According to r2SCAN0, 2H-molybdenum(IV) selenide has an E_f of -0.79 eV atom⁻¹. Measurements on it find a formation enthalpy of -234.2 kJ/mol, or -0.8091 eV/atom (powder, 298.15 K, fluorine-combustion calorimetry).
At the HSE06+D3 level, B1 lanthanum monoselenide shows a cell volume per atom of 26.7 Å³ per atom. In experiments on it, the volume is 27.65 Å³/atom (diffraction).
According to optB86b-vdW, Br₉Rb₃Sb₂ (No. 164) has a unit-cell parameter a of 7.748 Å and a lattice parameter c of 9.622 Å. In the lab, it shows a = 7.939, c = 9.718 Å (diffraction).
At the HISS level, rock-salt NaCl (Fm-3m) (on the r2SCAN structure) shows a calculated band gap E_g of 7.29 eV. Experiment gives it a band gap of 8.5 eV (rock-salt, approximate).